DFT results

PBEsol0 run on ZrPt2Se6 (space group C2/m) finished: computed bandgap energy = 1.6 eV
r2SCAN+rVV10 run on trigonal Ga2B4N5As (space group P3m1, no. 156), keeping the Ga2B4N5P lattice finished: computed bandgap energy = 0.0 eV
HSE06 run on Tl2SnSe3 (space group P-1) finished: computed bandgap energy = 1.2 eV; vs lab value: Tl2SnSe3 (Pnma): band gap = 1.3 eV
r2SCAN+D3(BJ) run on monoclinic TiPtSn2S8 (space group P2/m, no. 10) finished: computed bandgap energy = 0.7 eV
HSE06@PBE run on rhombohedral IrTe6Br3 (space group R-3c, no. 167), under uniaxial strain of +1.5% in the [0001] direction, other dimensions fixed finished: computed bandgap energy = 1.5 eV
rev-vdW-DF2 run on trigonal Zr3PtS6Se2 (space group P3m1, no. 156), biaxially strained by -1.5% in the (0001) plane finished: computed bandgap energy = 0.2 eV
HSE06 run on orthorhombic PdCu5Sn2 (space group Pmm2, no. 25) finished: computed bandgap energy = 0.0 eV
DD-PBE0 run on Li6PO5Br (space group F-43m), +0.5% biaxial strain in the (001) plane finished: computed bandgap energy = 8.7 eV
PBEsol run on monoclinic Pb2Sn3O8 (space group C2/m, no. 12) finished: computed bandgap energy = 2.0 eV
HSE06 run on rhombohedral Li2MgBeN2 (space group R3m, no. 160) finished: computed bandgap energy = 3.6 eV
r2SCAN run on rhombohedral ErTlS2 (space group R-3m, no. 166) finished: computed bandgap energy = 0.4 eV
DD-r2SCANH run on Mg2GeO4 (space group I-42d), +1.5% biaxial strain in the (001) plane finished: computed bandgap energy = 6.9 eV; vs lab value: Mg2GeO4 (spinel, Fd-3m): optical gap = 5.1 eV (film, spectroscopic ellipsometry)
SCAN+rVV10 run on orthorhombic Fe2BC3 (space group Fmm2, no. 42), keeping the Ru2BC3 lattice finished: computed bandgap energy = 0.0 eV
r2SCAN run on monoclinic SrZrSbPO8 (space group Cm, no. 8) finished: computed bandgap energy = 3.6 eV
HSE06+D3(BJ) run on C18H12N2Se2 (space group P-1) (remark: doubtful: it relaxed to a cell whose proportions differ from the given one's by over 8%) finished: computed bandgap energy = 0.6 eV
optB88-vdW+U run on orthorhombic CrMnO2F2 (space group Cmmm, no. 65) (remark: doubtful: so small a gap may close between the k-points) finished: computed bandgap energy = 0.1 eV
DD-PBE0 run on orthorhombic CsRb3P2Br10 (space group Pmm2, no. 25), keeping the CsRb3P2Cl10 lattice finished: computed bandgap energy = 3.7 eV
r2SCAN run on tetragonal Na2ZnSnSe4 (space group I-42m, no. 121), I-42m ordered phase, 33% dissimilar pairs finished: computed bandgap energy = 0.7 eV
LDA+SOC run on tetragonal CuAuLi8 (space group I41/a, no. 88), biaxially strained by +0.5% in the (001) plane finished: computed bandgap energy = 0.0 eV
HSE06 run on tetragonal MgSc2Fe (space group P4/mmm, no. 123), biaxially strained by -2% in the (001) plane finished: computed bandgap energy = 0.0 eV
HSE06 run on cubic NbRu2Zn (space group Fm-3m, no. 225), keeping the WRu2Zn lattice finished: computed bandgap energy = 0.0 eV
HSE06 run on rhombohedral NiO (space group R-3m, no. 166), uniaxial strain ∥ [1-100]: -0.75% (remark: doubtful: the k-points may have missed a band edge, or a crossing of bands) finished: computed bandgap energy = 4.7 eV; vs lab value: unstrained NiO (R-3m): band gap = 4.0 eV (powder, O K-edge x-ray emission and absorption)
r2SCAN run on tetragonal ZrTiPt10P2 (space group I4/mmm, no. 139), keeping the TiAlPt10P2 lattice finished: computed bandgap energy = 0.0 eV
HSE06 run on orthorhombic Y4Sb3S (space group Pmm2, no. 25) finished: computed bandgap energy = 0.0 eV